With DFT-PBE, we obtain for an atomically thin sheet of chromium silicon tritelluride (in-plane strain: +2%, biaxial) a magnetization M of 0.60 μB/atom.
With DFT-PBE, we obtain for NiPt (No. 187) a magnetization M of 0.53 μB/atom. As measured, NiPt (disordered, Fm-3m) has a saturation moment per atom of 0.25 μB (disordered, vibrating sample magnetometer).
Calculations on MnFePd (P3m1) with DFT-PBE (remark: not the ground state) yield a magnetization M of 2.28 μB/atom.
With DFT-PBEsol, we obtain for EuO6SrTi2 (No. 123) a magnetization M of 0.68 μB/atom.
Calculations on L10 FeNi (No. 123) with DFT-PBEsol yield a magnetization M of 1.57 μB/atom. Experiment gives Fe0.5Ni0.5 (alloy, Fm-3m) a saturation moment per atom of 1.69 μB (experimental value quoted from Swartzendruber et al.).
With WC, we obtain for Fe2PdPt (No. 63) a magnetization M of 1.66 μB/atom.
With DFT (r2SCAN), we obtain for Co2Fe3V3 (No. 115) (remark: doubtful) a magnetization M of 1.10 μB/atom.
Calculations on CoNb (No. 221) with SCAN yield a magnetization M of 0.94 μB/atom.
With PW91, we obtain for NiPd (No. 166) a magnetization M of 0.54 μB/atom.
Calculations on Co7Fe (No. 123) with DFT-PBE yield a magnetization M of 1.75 μB/atom.
Calculations on MnO4Sn (No. 65) with DFT (r2SCAN) yield a magnetization M of 0.50 μB/atom.
Calculations on CoMnNi3Pt3 (No. 115) with DFT (LDA) yield a magnetization M of 0.00 μB/atom.
Calculations on NbO4Ti (No. 123) (uniaxially strained by +1.6% along [001]) with DFT-PBEsol yield a magnetization M of 0.16 μB/atom.
With DFT-PBE, we obtain for CoNi2Ru (No. 9) (uniaxially strained by -1.2% along [100]) a magnetization M of 0.74 μB/atom.
Calculations on O6Pb2RuSn (No. 123) with DFT-PBEsol yield a magnetization M of 0.12 μB/atom.
Calculations on Ru3O4 (Fd-3m) (on the lattice of Fe3O4) with DFT-PBEsol yield a magnetization M of 0.10 μB/atom.